{"compound": "GeS2Sn", "system": "isolated sheet, uniaxial ΔL/L_0 = -1.5% along the in-plane direction orthogonal to a shortest lattice vector", "method": "LDA", "calculated smallest direct gap [eV]": 1.393}
{"compound": "thulium iron boride Tm2FeB4", "space_group": "No. 72", "method": "PBE", "volume [Å³/atom]": 14}
{"compound": "silver copper selenide Ag2Cu3Se4", "space_group": "No. 215", "system": "+1.6% biaxial strain in (001), no Poisson relaxation", "method": "LDA", "remark": "doubtful", "density of states within about 0.2 eV of the Fermi level [states/eV per atom]": 0.761}
{"compound": "zinc tin oxide ZnSnO2", "space_group": "No. 129", "method": "LDA", "formation energy [eV/atom]": -1.5}
{"compound": "LiNbO3", "space_group": "R-3c", "method": "PBEsol", "calculated smallest direct gap [eV]": 1.677, "lab value": "LiNbO3 (R3c): smallest direct gap 4.0 eV (single crystal, 298 K, direct transition)"}
{"compound": "indium niobium sulfide InNbS3", "system": "isolated sheet", "method": "PBE", "calculated band gap [eV]": 0.0}
{"compound": "strontium lutetium tin oxide SrLu2SnO6", "space_group": "No. 155", "method": "MACE-MPA-0 (machine-learned potential)", "volume [Å³/atom]": 15}
{"compound": "Be3Cd3S5Se", "space_group": "No. 156", "method": "LDA", "hole mass (harmonic mean over directions) [m_e]": 0.511}
{"compound": "tin sulfide SnS2", "system": "isolated sheet, +1.5% in-plane biaxial strain", "method": "PBEsol+D3(BJ)", "mean electron effective mass [m_e]": 0.36}
{"compound": "MnP-type AsFe", "method": "PBEsol", "remark": "not the ground state", "density [g/cm³]": 8.448, "mean distance to the nearest neighbour [Å]": 2.294, "lattice constant a [Å]": 5.341, "lattice constant b [Å]": 3.252, "lattice constant c [Å]": 5.919, "shortest distance from Fe to another atom [Å]": 2.294, "lab value": "density 7.83 g/cm³, a = 5.44, b = 3.371, c = 6.026 Å (diffraction, on the paper's own axes)"}
{"compound": "AgCo3", "space_group": "Pmmm", "method": "EAM (force field)", "volume [Å³/atom]": 13}
{"compound": "BiSbTe3", "system": "sheet", "method": "LDA", "ionization energy [eV]": 5.3}
{"compound": "TaCu intermetallic", "space_group": "No. 166", "system": "+2.25% biaxial strain parallel to (0001)", "method": "PET-MAD-S 1.6 (machine-learned potential)", "energy relative to the unstrained cell [meV/atom]": 13.79, "mean in-plane stress, positive in tension [GPa]": 4.565}
{"compound": "scandium cobalt indium nitride ScCo6InN2", "space_group": "No. 123", "method": "PBEsol", "volume [Å³/atom]": 11}
{"compound": "Fe2Co3Pt intermetallic", "space_group": "No. 65", "method": "PET-OMat-S (machine-learned potential)", "lowest optical phonon at the zone centre (negative if imaginary) [cm⁻¹]": -52.28}
{"compound": "titanium niobium tantalum carbide Ti2NbTa2C5", "space_group": "No. 160", "method": "PBE", "lattice constant a [Å]": 3.134, "lattice constant c [Å]": 38.27, "density [g/cm³]": 9.347, "mean distance to the nearest neighbour [Å]": 2.207, "shortest distance from C to its first shell of neighbours [Å]": 2.182, "longest distance from C to its first shell of neighbours [Å]": 2.238}